Q: What does r²SCAN give for Ti2NbC2 (space group #15)?
A: The G is 128 GPa and the elastic modulus is 315 GPa.

Task: estimate the r²SCAN result for Pt4SeS3 (space group #115).
Answer: cell volume per atom 19.4 Å^3/atom

Task: estimate the r²SCAN result for NaMgSb (space group #129).
Answer: r2SCAN-calculated ε_inf 7.66

Q: What does r²SCAN give for the (221) surface plane of LiPt3 (space group #221)?
A: The surface energy is 1.75 J/m^2.

Task: estimate the r²SCAN result for Ba8Au5 (space group #12).
Answer: magnetic moment 0.00 μB/atom

Task: estimate the r²SCAN+rVV10, from the Fermi surface result for Sm2BiO2 (space group #139).
Answer: mean free-carrier plasma frequency ω_pl 4.59 eV

Q: What does r²SCAN give for Rb2CuVS4 (space group #70)?
A: The r2SCAN-calculated ε_inf is 4.36.

Task: estimate the r²SCAN result for Y2NiZn (space group Fm-3m).
Answer: magnetic moment 0.00 μB/atom

Task: estimate the the study of a defect in HSE06 (with r²SCAN's lattice and size correction) result for substitutional As on the Si site in beta-Si3N4 (space group #176).
Answer: donor level below the CBM (HSE06) 2.61 eV, defect acceptor charge transition level (CTL) relative to E_V from the HSE06 hybrid functional 3.15 eV and HSE06 depth of the defect's deepest level from the nearer band edge 2.61 eV

Q: What does rev-vdW-DF2 give for SrAcRh (space group #59)?
A: The cell volume per atom is 35.5 Å^3/atom.

Q: What does r²SCAN give for Zr4BN3 (space group C2/m) (no spin)?
A: The ΔE_f is -1.64 eV atom⁻¹.

Task: estimate the r²SCAN result for Cu16Zn8Sn7ReS32 (space group #82).
Answer: volumetric mass density 4.73 g cm⁻³, ΔE vs. competing phases 32 meV per atom and cohesive energy 3.66 eV atom⁻¹

Task: estimate the r²SCAN result for BaSi2O5 (space group #62).
Answer: bulk modulus 58 GPa

Task: estimate the r²SCAN+U result for FeTiTaO6 (space group #102).
Answer: maximum local moment m_max 4.02 μ_B, saturation magnetization 0.00 T and energy of the lowest non-ferromagnetic order relative to the ferromagnetic state -7 meV per magnetic atom

Q: What does r²SCAN give for the (20-3) surface plane of Hf2Zr3N4 (space group #12)?
A: The work function Φ is 2.68 eV.

Q: What does RPBE give for the (001) surface of Pd6SnSbTe (space group I4mm)?
A: The ΔE_O (RPBE) is 1.74 eV, the DFT-RPBE CO adsorption energy is -0.83 eV and the relative adsorption energy E_ad(O) − E_ad(CO) at the RPBE level is 2.568 eV.

Q: What does HSE06 give for α-PbO?
A: The theoretical smallest valence-to-conduction band separation at the same k-point is 3.21 eV and the bandgap calculated with spin–orbit coupling (SOC) is 1.91 eV.
In the lab, it shows a smallest direct gap of 2.84 eV (300 K, optical absorption) and a band gap of 1.9 eV (tetragonal, indirect).

Task: estimate the r²SCAN result for Zr4CuAl (space group #97).
Answer: cell volume per atom 19.9 Å^3/atom

Q: What does HSE06 give for Na4AgCl5 (space group Immm)?
A: The theoretical E_g is 4.28 eV.

Q: What does r²SCAN+rVV10 give for ZnHfN2 (space group #156)?
A: The G is 93 GPa and the elastic modulus is 243 GPa.

Task: estimate the r²SCAN result for Be2Si2As3P (space group C2).
Answer: cell volume per atom 18.4 Å^3/atom

Q: What does r²SCAN+rVV10 give for Hf2AsTe2 (space group R-3m)?
A: The G is 28 GPa and the elastic modulus is 70 GPa.

Q: What does r²SCAN give for the (210) surface plane of MgIn2GeN4 (space group #31)?
A: The surface energy is 1.62 J/m^2.

Task: estimate the r²SCAN result for the (11-1) surface plane of Y5Ru2 (space group #15).
Answer: work function Φ 3.03 eV

Q: What does an optimally tuned hybrid with spin-orbit coupling give for SrLa4Si3O13 (space group #173)?
A: The theoretical E_g is 7.37 eV.

Task: estimate the r²SCAN result for Sr2Ga3Ge (space group #69).
Answer: cell volume per atom 25.2 Å^3/atom

Q: What does HSE06 give for Ba2ZrNb2O9 (space group P63/mmc)?
A: The cell volume per atom is 15.3 Å^3/atom.

Task: estimate the r²SCAN result for the (11-1) surface plane of wolframite-type ScNbO4 (space group #13).
Answer: non-dissociative H2 adsorption energy with the r2SCAN functional -0.18 eV

Q: What does r²SCAN+rVV10 give for Eu2HgTl (space group Fm-3m)?
A: The maximum local moment m_max is 6.92 μ_B, the saturation magnetization is 0.00 T, the absolute spin polarisation at the Fermi level is 0.00 % and the energy of the lowest non-ferromagnetic order relative to the ferromagnetic state is -37 meV per magnetic atom.

Task: estimate the r²SCAN+rVV10 result for AgAu2InSb2 (space group #63).
Answer: cell volume per atom 23.0 Å^3/atom

Q: What does r²SCAN+U give for Ca16Cr15WO48 (space group #2)?
A: The bulk modulus is 191 GPa.

Q: What does r²SCAN give for the (001) surface plane of SrZnB2O5 (space group #5) (remark: may be polar)?
A: The surface energy is 1.50 J/m^2.